Calculated properties

Compound	Space group	System	Theory	Remark	Average volume per atom [A^3/atom]	measured
Cl4 F1 Ti1 Tl2	P4/mmm	-	DFT-r2SCAN	-	27.5	-
C14H10	P21	at 6 GPa	rVV10	doubtful: the cell isn't fully relaxed	7.6	C14H10 (P21) at ambient pressure: volume 10.09 Å³/atom (diffraction)
C1 Mo2 N1 Ti2	Imm2	-4.5% isotropic strain within the (100) plane	DFT-PBEsol	-	11.6	-
Hf1 Li2 N6 Zr3	Cm	at 4 GPa	DFT-PBEsol	-	11.2	-
C3 Hf1 Si2	P3m1	-	r2SCAN+rVV10	-	11.5	-
alpha-Co	P63/mmc	-	PET-OMat-S (machine-learned potential)	-	10.8	volume 11.08 Å³/atom (diffraction)
Al2 Ba1 In2 Sr1 Te8	P422	-	PET-MAD-S 1.6 (machine-learned potential)	-	36.7	-
Cu1 In1 Se3 Sn1 Te1	P1	-	DFT-PBEsol	-	27.2	-
Rh1 Sn1	P213	-	DFT-r2SCAN	-	17.2	volume 16.92 Å³/atom (diffraction)
rock-salt HgTe	Fm-3m	at 3 GPa	DFT-HSE06	-	26.7	HgTe (F-43m) at ambient pressure: volume 34.01 Å³/atom (diffraction)
iodide of Millon's base (Hg2NI)	-	-	DFT-PBEsol	-	27.8	-
Cd2 Pb2 S1 Se3	Cm	at 3 GPa	DFT-PBEsol	-	23.4	-